We ran r²SCAN+rVV10 on CsBe3SeI5 [C2221, orthorhombic] and found that its volume per atom is 34.0 Å³ per atom.
When AgIn2S3I [Cm, monoclinic] is calculated with DFT (r2SCAN), the volume per atom is 28.4 Å³ per atom.
We ran DFT (r2SCAN) on Zn3PtS4 [Pm-3m, cubic] and found that its volume per atom is 16.0 Å³ per atom.
When KCrCl3 [P21/c, monoclinic] is calculated with r²SCAN+rVV10, the volume per atom is 23.9 Å³ per atom.
When Zr7Sn [Pm-3, cubic] (no spin) is calculated with DFT (r2SCAN), the volume per atom is 22.8 Å³ per atom.
When Sr2ThP2 [R-3m] is calculated with r²SCAN+rVV10, the volume per atom is 33.1 Å³ per atom.
In experiments on BaZnPb (P63/mmc), the volume is 32.34 Å³/atom (diffraction). When BaZnPb [P63/mmc, hexagonal] is calculated with DFT (PBE), the volume per atom is 33.9 Å³ per atom.
As measured, FeB2 (P6/mmm) has a volume of 8.12 Å³/atom (diffraction). When FeB2 (iron diboride) [Pnma, orthorhombic] (no spin) is calculated with DFT (r2SCAN), the volume per atom is 7.0 Å³ per atom.
When CoF4 (cobalt tetrafluoride) [P21/c, monoclinic] is calculated with r²SCAN+U, the volume per atom is 12.2 Å³ per atom.
When CeRu2Zn5 [Immm, orthorhombic] is calculated with DFT (r2SCAN), the volume per atom is 16.5 Å³ per atom.
We ran DFT (r2SCAN) on Sr2MnTiO6 [Fm-3m, cubic] and found that its volume per atom is 11.4 Å³ per atom.
We ran r²SCAN+rVV10 on Ag2GeTe3 [Cc] and found that its volume per atom is 30.5 Å³ per atom.